Calculated properties

According to PET-OMAD-S (machine-learned potential), Al2GaPSb2 (space group P3m1) has a mean atomic volume of 25.8 A^3/atom. At the PET-OMAD-S (machine-learned potential) level, AlAsGa2P2 (space group I-4m2) shows a mean atomic volume of 21.1 A^3/atom. According to LDA, rock-salt SSr (at a pressure of 2 GPa) has a mean atomic volume of 25.2 A^3/atom. In experiments on SSr (Fm-3m) at ambient pressure, the volume is 27.27 Å³/atom (diffraction). According to PBEsol, CNNaO (space group R3m) (+0.5% (0001) biaxial strain) has a mean atomic volume of 14.3 A^3/atom. Measurements on unstrained CNNaO (R3m) find a volume of 13.93 Å³/atom (diffraction). At the LDA level, LuPd3 (space group Pm-3m) shows a mean atomic volume of 15.7 A^3/atom. Measurements on it find a volume of 16.43 Å³/atom (diffraction). At the PBEsol level, Al2AsBP2 (space group I-4m2) shows a mean atomic volume of 18.0 A^3/atom. According to PBE, MgCNi3 (space group Pm-3m) (+2% biaxial strain in the (001) plane) has a mean atomic volume of 11.5 A^3/atom. According to PET-OMAD-S (machine-learned potential), C3TaTiW (space group I4mm) has a mean atomic volume of 10.4 A^3/atom. At the PBE level, ILi (space group Fm-3m) (uniaxially strained by -2% along [001]) shows a mean atomic volume of 27.4 A^3/atom. In experiments on unstrained ILi (Fm-3m), the volume is 27.00 Å³/atom (diffraction). According to PBEsol, AgLi (space group R-3m) has a mean atomic volume of 15.0 A^3/atom. As measured, AgLi (Pm-3m) has a volume of 15.90 Å³/atom (diffraction). According to PET-OMAD-S (machine-learned potential), KSe2Y (space group R-3m) has a mean atomic volume of 28.1 A^3/atom. According to PBEsol, Hg2SeTe (space group R3m) has a mean atomic volume of 31.8 A^3/atom. According to LDA, CsCl-type CdLu has a mean atomic volume of 22.4 A^3/atom. According to SCAN, Li2O (space group Fm-3m) (at a pressure of 8 GPa) has a mean atomic volume of 7.6 A^3/atom. In the lab, Li2O (Fm-3m) at ambient pressure shows a volume of 8.18 Å³/atom (diffraction). According to r2SCAN, β-Mg2Si has a mean atomic volume of 21.1 A^3/atom. In experiments on it, the volume is 21.22 Å³/atom (diffraction). According to PBE, zinc-blende InSb (space group F-43m) has a mean atomic volume of 36.3 A^3/atom. In the lab, it shows a volume of 33.85 Å³/atom (diffraction). According to PBEsol, CSi (space group P3m1) (uniaxially strained by -1% along [1-100]) has a mean atomic volume of 10.7 A^3/atom. As measured, unstrained CSi (R3m) has a volume of 10.35 Å³/atom (diffraction). At the revPBE level, B2NAs (space group P-4m2) (+1.5% uniaxial strain along [110]) shows a mean atomic volume of 9.8 A^3/atom. According to WC, CuNZn (space group F-43m) has a mean atomic volume of 10.8 A^3/atom. According to PBEsol, AlCo2Ta (space group P4/mmm) has a mean atomic volume of 12.5 A^3/atom. According to r2SCAN, Mo3Ti (space group P2/m) has a mean atomic volume of 15.6 A^3/atom. According to LDA, c-AsB (+3% (001) biaxial strain) has a mean atomic volume of 13.8 A^3/atom. Experimentally, unstrained AsB (F-43m) has a volume of 13.63 Å³/atom (diffraction). At the PBE level, IrRh2Ta (space group P4/mmm) shows a mean atomic volume of 14.9 A^3/atom. At the PBE level, CsCl-type AlRu shows a mean atomic volume of 13.6 A^3/atom. When it is measured, the volume is 13.39 Å³/atom (diffraction).